Calculated properties

Q: What does HSE06+D3(BJ) give for C₄H₁₀N₂S₄ [P2₁/c] (+3% shear strain between [010] and [001])?
A: The calculated band gap is 1.31 eV.

Task: estimate the r²SCAN result for Al₃GaLa₂Ni₄ [P4̄m2] (on the lattice of La2Pt4GaAl3).
Answer: calculated band gap 0.00 eV

Task: estimate the TASK result for C₁₂H₈AgN₅O₃ [C2].
Answer: calculated band gap 2.32 eV

Task: estimate the LDA result for HgTe [F-43m].
Answer: calculated band gap 0.00 eV
Experiment gives HgTe (F-43m) a band gap of 0 eV (a semimetal, at an unstated temperature).

Task: estimate the HISS+SOC result for CoAgAl6 [R-3].
Answer: calculated band gap 0.00 eV

Q: What does HSE06 give for In3Al3As4P2 [Cm] (at 1.5 GPa)?
A: The calculated band gap is 1.78 eV.

Task: estimate the HSE06+D3 result for C₁₆H₂₈CuN₂O₂ [C2/c] (-0.75% biaxial strain in the (100) plane).
Answer: calculated band gap 2.85 eV

Q: What does r²SCAN give for MoNbPt₆ [P4/mmm] (-0.5% biaxial strain in the (001) plane)?
A: The calculated band gap is 0.00 eV.

Q: What does mTASK give for calcium nickel nitride [P4/mmm] (-1.6% uniaxial strain along [001])?
A: The calculated band gap is 0.00 eV.

Q: What does HSE06 give for HgS₅SeZn₅ [P3m1] (-0.8% uniaxial strain along [0001])?
A: The calculated band gap is 2.11 eV.

Q: What does HSE06 give for 27H-carborundum?
A: The calculated band gap is 2.86 eV.
When SiC (4H, P63mc) is measured, the band gap is 3.26 eV (indirect).

Q: What does evGW0@r²SCAN give for ClFH₄Rb₆ [C2/m] (on the lattice of K6H4ClF)?
A: The calculated band gap is 6.29 eV.

Q: What does HSE06 give for Cs₂F₆LiRh [Fm3̄m] (on the lattice of Rb2LiRhF6)?
A: The calculated band gap is 4.46 eV.

Q: What does r²SCAN+rVV10 give for CoF₆Rb₂ [Fm3̄m] (-1.2% uniaxial strain along [001])?
A: The calculated band gap is 0.90 eV.

Task: estimate the PBEsol+DMFT result for BiO₆Ti₂Y [I4mm].
Answer: calculated band gap 0.00 eV

Task: estimate the PBEsol+DMFT result for Hf2Ti2Mn3Ir [Pmmm].
Answer: calculated band gap 0.00 eV